Calculated properties

Crystal & Space group & System & experimental value & Method & Computed band gap [eV] \\
\hline
Hf4Ru8SnGe3 & Pm-3m, cubic & - & - & HSE06 & 0.5 \\
LaPdCuLi & R3m & +2.4% shear strain between [11-20] and [1-100] & - & HSE06 & 0.0 \\
CsPbIBr2 & Cmc21, orthorhombic & - & - & HSE06 & 3.6 \\
HfZrMoTe6 & P3m1 & - & - & HSE06 & 0.0 \\
Ag2InSbSe4 & Cmme, orthorhombic & - & - & r2SCAN & 0.0 \\
CaMg5As4 & P-3m1, trigonal & - & - & BLYP & 1.1 \\
InS & Pnnm, orthorhombic & - & band gap 1.9 eV (single crystal, 300 K, optical measurements) & LDA & 1.6 \\
WZnAl2 & I4/mmm & - & - & HSE06 & 0.0 \\
Ba2HfOS3 & Immm, orthorhombic & - & - & GW (G0W0 from r²SCAN) & 3.1 \\
Hf2ZrTiO8 & C2/m, monoclinic & - & - & DD-r²SCANH & 4.6 \\
TaSeS & R3m, rhombohedral & R3m order with 40% unlike pairs & TaSeS (phase not stated): band gap 0 eV (a metal, no gap) & r²SCAN+D3(BJ) & 0.0 \\
LuAgPb & P63mc, hexagonal & - & - & HSE06 & 0.0 \\